formula, symmetry, case, functional, remark, result, measured
Ti2ReSSe5, Cm, on the lattice of Mo2ReSSe5, PBEsol+DMFT, -, maximum dynamically screened moment of a d shell in the paramagnetic state 0.152 μB; largest instantaneous d-shell magnetic moment 1.543 μB; quasi-particle mass in units of the bare band mass 1.075, -
Cd2Ag3F7, "I4/mmm, #139", under 16 GPa, MACE-MPA-0 (machine-learned potential), -, average volume per atom 13.6 Å³/atom, -
TaNb2WSe8, P-6m2, -, rev-vdW-DF2, -, theoretical bandgap energy 0.00 eV, -
Mg2SnF6, "P-62m, #189", "+1% [0001] uniaxial strain, lateral dimensions fixed", DFT-PBEsol, -, strain energy 0.132 meV/atom; uniaxial stress (tension positive) 1.032 GPa, -
NiC2N2SeS, Cm, spins up-up-down, LDA+U, -, magnetic moment per atom 0.10 μB per atom, -
NbCs2O3F, "I4mm, #107", constrained to the Rb2NbO3F lattice, BLYP, doubtful, effective mass of electrons 0.45 m0, -
Ag2PtSc, "P4/mmm, #123", -, r²SCAN+SOC, -, density of states within about 0.2 eV of the Fermi energy 0.591 states/eV per atom, -
Mg4CdHgCu2Se8, Pm, -, PET-MAD-S 1.6 (machine-learned potential), -, bulk modulus K 50 GPa, -
CdSr2RhO5, Immm, "-2.25% biaxial strain in the (001) plane, other dimensions held", DFT-r2SCAN, -, density of states within about 0.2 eV of the Fermi energy 0.207 states/eV per atom; strain energy 14.67 meV/atom; mean in-plane stress (negative in compression) -7.548 GPa, -
C2H4Bi4, "Cc, #9", -, MGGAC, doubtful, hole conductivity effective mass (directional harmonic mean) 0.651 m0, -
Ni12AlP3, P4/mmm, -1.6% biaxial strain in the (100) plane, DFT-HSE06, -, average volume per atom 10.2 Å³/atom, -
VSn3Se8, P-3m1, -0.75% biaxial strain in the (0001) plane, r²SCAN+D3(BJ), -, density of states within about 0.4 eV of the Fermi energy 0.283 states/eV per atom; spin polarisation near the Fermi level 68.77 %; largest single-site spin moment (m_max) 1.615 μB, -
Sn4AgPd, "P4/mmm, #123", -, DFT (LDA), -, average volume per atom 23.2 Å³/atom, -
Cs2InF5, P4/mmm, +1.5% biaxial strain in the (001) plane, DFT-r2SCAN, -, strain energy 0.364 meV/atom; mean in-plane stress (negative in compression) 0.493 GPa, -
ordered Cd0.25Hg0.75S0.25Te0.75, "Pmm2, #25", -, PET-OMAD-S (machine-learned potential), -, isotropic shear modulus μ (Hill approximation) 11.19 GPa; Young's modulus (Voigt–Reuss–Hill average) 30.91 GPa; VRH Poisson's ratio 0.381; longitudinal sound speed in the polycrystalline material 2.816 km/s; polycrystalline transverse sound velocity 1.234 km/s; θ_D from elastic constants 130.8 K, -
Co6BGa2, P-62m, spins alternating (0001) planes, AM05, -, theoretical bandgap energy 0.00 eV, -
MnMo2, "I4/mmm, #139", constrained to the Nb2Mn lattice, r²SCAN+SOC, -, theoretical bandgap energy 0.00 eV, -
W3ZrSSe7, "Cm, #8", -, DFT-PBEsol, -, density of states within about 0.4 eV of the Fermi energy 0.400 states/eV per atom, -
Li2Mg2Sr3As4, "P-3m1, #164", -, DFT-PBEsol, -, hole conductivity effective mass (directional harmonic mean) 0.289 m0, -
Ga2Co4TaMg, "P4/mmm, #123", -, DFT-PBEsol, -, E_f -0.28 eV/atom, -
CuAgCa2S2F2, "P-4m2, #115", constrained to the Sr2AgCuS2F2 lattice, DFT-HSE06, -, mean nearest-neighbour (NN) spacing 2.511 angstrom; mean distance d_avg of the 4 nearest atoms from the Ca site 2.408 angstrom, -
CuNaSe, "Cmme, #67", "biaxial ε_∥ = -2%, (001) plane", AM05, -, average volume per atom 25.1 Å³/atom, unstrained CuNaSe (P4/nmm): volume 19.11 Å³/atom (diffraction)
Ga2SSeTe, Cm, -, DFT-r2SCAN, -, hole conductivity effective mass (directional harmonic mean) 0.670 m0; isotropic shear modulus μ (Hill approximation) 20.18 GPa; Young's modulus (Voigt–Reuss–Hill average) 49.76 GPa; VRH Poisson's ratio 0.233; longitudinal sound speed in the polycrystalline material 3.505 km/s, -
HfZrV6Ge4, Amm2, +2.4% biaxial strain in the (001) plane, r²SCAN+D3(BJ), "doubtful: the average over energy may be far from the value at the Fermi level itself, and can even change the other way", density of states within about 0.4 eV of the Fermi energy 0.536 states/eV per atom, -